Computed values

* LiMgIr4Sn4 [Pmm2], -1.5% biaxial strain in the (001) plane: r2SCAN average volume per atom 18 Å³ per atom
* Ga2B3N5 [Cm, monoclinic], -0.75% biaxial strain in the (010) plane: PET-MAD-S 1.6 (machine-learned potential) average volume per atom 8 Å³ per atom
* rhombohedral BaBiO3 [R-3], -1% uniaxial strain along [0001]: PBEsol average volume per atom 16 Å³ per atom; vs experimental value: unstrained BaBiO3 (R-3): volume = 16.58 Å³/atom (diffraction)
* SiC [P-4m2]: GFN1-xTB (tight binding) average volume per atom 11 Å³ per atom; vs experimental value: SiC (R3m): volume = 10.35 Å³/atom (diffraction)